DFT results

DFT (PBEsol) predicts that CaSiSeO6 in P312 has an incompressibility of 133 GPa.
PET-OMAD-S (machine-learned potential) predicts that Ta2VSi2 in P4/mbm has an incompressibility of 200 GPa.
r2SCAN meta-GGA predicts that Au2AgPdIn2 in C2 (remark: doubtful: the cells may differ in a second way, such as a distortion that only some of them made, so their differences needn't come from the stated change) has an incompressibility of 109 GPa.
DFT (PBEsol) predicts that ZrNbCN in P4/mmm has an incompressibility of 290 GPa.
SevenNet-l3i5 (machine-learned potential) predicts that HfTi3Zn4 in I4/mmm (remark: doubtful: it relaxed to a cell whose proportions differ from the given one's by over 8%) has an incompressibility of 111 GPa.
HSE06 hybrid DFT predicts that CdSc2S4 in P-42m has an incompressibility of 32 GPa.
DFT (PBEsol) gives Cs3RbTeHI in I4mm an incompressibility of 11 GPa.
DFT (PBEsol) predicts that SnPb3O6 in R3 has an incompressibility of 28 GPa.
PET-MAD-S 1.6 (machine-learned potential) predicts that NaSrAlF6 in P312 has an incompressibility of 62 GPa.
DFT (PBEsol) gives rocksalt ScN in Fm-3m an incompressibility of 214 GPa. In the lab, ScN (Fm-3m) shows a bulk modulus of 221 GPa (powder, synchrotron XRD in a diamond anvil cell to 53.9 GPa).
rev-vdW-DF2 predicts that Pb3Sn3S2Se4 in P-3m1 has an incompressibility of 49 GPa.
r2SCAN meta-GGA predicts that ZrNiCuAl in F-43m has an incompressibility of 153 GPa.
DFT (PBEsol) predicts that Mg2Sc6C in Fm-3m has an incompressibility of 63 GPa.
rVV10 gives CdSbP in P3m1 an incompressibility of 39 GPa.
DFT (PBEsol) gives Zr8AlIn in P4/m an incompressibility of 100 GPa.
DFT (PBEsol) predicts that MgAg4P2 in P4_2/mnm has an incompressibility of 92 GPa.
PET-MAD-S 1.6 (machine-learned potential) gives Ta3Mo5 in Fmmm an incompressibility of 174 GPa.
SevenNet-l3i5 (machine-learned potential) predicts that Sr4CaO5 in I4/m has an incompressibility of 85 GPa.
rigid-ion Morse (force field) predicts that Sr2SiO4 in P2_1/m has an incompressibility of 49 GPa.
HSE06 hybrid DFT gives Ag3WO3F3 in R3 an incompressibility of 44 GPa.
MACE-MPA-0 (machine-learned potential) predicts that Mg2Y3In in P-3m1 has an incompressibility of 50 GPa.
r2SCAN meta-GGA gives Nb2VAu9 in P-3m1 an incompressibility of 151 GPa.
DFT-LDA gives RuAl2 in Fddd an incompressibility of 189 GPa.
SevenNet-l3i5 (machine-learned potential) gives TiRh2Ni in P4/mmm an incompressibility of 210 GPa.